Calculations on F6 N1 O2 P1 (C2/m, #12) (under 2 GPa) with SevenNet-l3i5+D3(BJ) (machine-learned potential) yield an average volume per atom of 11.3 Å^3/atom.
Calculations on Pt2 S4 Se1 Sn2 Te3 (Cm, #8) with rVV10 yield a bulk modulus K of 37 GPa.
Calculations on LaYNb2O8 (I-4) with HSE06 yield a formation energy of -3.34 eV/atom.
Calculations on Cd1 Cs2 La2 Te6 Zn1 (Amm2, #38) with LDA (remark: doubtful: it includes the strain energy of another functional's geometry) yield a formation energy of -1.09 eV/atom.
With HISS, we obtain for Co1 Ru1 Sc1 Zr1 (P4mm, #99) a calculated VBM–CBM gap of 0.00 eV.
With SG4, we obtain for Sc1 Y2 (Cmcm, #63) an average volume per atom of 29.0 Å^3/atom.
With rVV10, we obtain for Mo1 S2 Se2 Ta1 (P-6m2, #187) an average volume per atom of 20.6 Å^3/atom.
Calculations on C2 Co1 Lu1 (Amm2, #38) with MACE-MPA-0 (machine-learned potential) yield a maximum zone-centre vibrational frequency of the computational cell of 1283 1/cm.
Calculations on Au1 In1 Ni2 (P4/mmm, #123) with vdW-DF3-opt2 (remark: doubtful: the average over energy may be far from the value at the Fermi level itself, and can even change the other way) yield an average DOS within approximately ±0.2 eV of the Fermi level of 0.315 states/eV per atom.
Calculations on Ir4NiAu (P4/mmm) with GAM yield a calculated VBM–CBM gap of 0.00 eV.
With PET-OMAD-S (machine-learned potential), we obtain for NaBiS2 (R-3m) an average volume per atom of 29.9 Å^3/atom.
Calculations on Ga1 In1 Mg1 Sc1 (Pmmm, #47) with HSE12s yield an average DOS within approximately ±0.2 eV of the Fermi level of 0.256 states/eV per atom, a Fermi velocity averaged over the Fermi surface of 8.980 10⁵ m/s, a Voigt–Reuss–Hill shear modulus of 50.48 GPa, an isotropic Young's modulus in the Voigt–Reuss–Hill (VRH) scheme of 121.0 GPa, a Poisson's ratio (Hill) of 0.198 and an isotropic aggregate V_P of 5.060 km s⁻¹.
Measurements on CaSnN2 (R-3m) find a band gap of 2.3 eV (UV-vis diffuse reflectance). Calculations on CaSnN2 (I-42d) with DD-RSH-CAM yield a calculated smallest valence-to-conduction band gap at the same k-point of 2.657 eV.
Calculations on As1 Bi1 Ir1 Li1 O6 (R3, #146) with MACE-MPA-0 (machine-learned potential) yield a formation energy of -1.31 eV/atom.
Calculations on Au3 Pt1 (P-6m2, #187) with optPBE-vdW yield an average DOS within approximately ±0.2 eV of the Fermi level of 0.398 states/eV per atom, a Fermi velocity averaged over the Fermi surface of 8.849 10⁵ m/s, a direction-averaged Drude plasma frequency of 6.971 eV, an intraband plasma energy for polarisation parallel to the basal plane of 7.338 eV, an unscreened plasma frequency along c of 6.170 eV and a product of resistivity and electron mean free path, averaged over directions of 9.359 10⁻¹⁶ Ω m².
Calculations on Rb4RhO4 (C2/m) with HSE06 (remark: without LO-TO splitting) yield a maximum zone-center phonon frequency (no LO-TO splitting) of 674 1/cm.
With HSE06, we obtain for O4 Rb4 Ru1 (C2/m, #12) a conduction-band effective mass of 3.65 m_e.
With r²SCAN, we obtain for Cu2 Hf1 S4 Zn1 (I-42m, #121) a formation energy of -0.96 eV/atom.
Calculations on K5AgO2Te (P4/mmm) with r²SCAN yield a conduction-band effective mass of 1.13 m_e.
Calculations on Fe2 Ni1 V1 (P4/mmm, #123) (under 2.5 GPa) with LDA+SOC (remark: doubtful) yield a calculated VBM–CBM gap of 0.00 eV.
With PET-MAD-S 1.6 (machine-learned potential), we obtain for Ag1 Ga1 Sr1 Zn2 (I4mm, #107) an average volume per atom of 20.9 Å^3/atom.
Calculations on Ag4 Cl3 I1 (Pm-3m, #221) with GFN1-xTB (tight binding) yield a polycrystalline shear wave velocity of 1.403 km s⁻¹ and a Debye temperature from elastic wave velocities of 164.7 K.
With r²SCAN, we obtain for Cd1 S1 Se2 Te1 Zn3 (P1, #1) (uniaxial strain ∥ [001]: +0.8%) a softest optical mode frequency at q = 0 (negative if unstable) of 59.71 1/cm, a mean electronic dielectric constant ε_∞ of 6.620 and a long-wavelength index of refraction (isotropic average) of 2.573.
Calculations on Ag1 C1 Ta1 Ti1 (R3m, #160) with HSE06 yield a calculated VBM–CBM gap of 0.00 eV.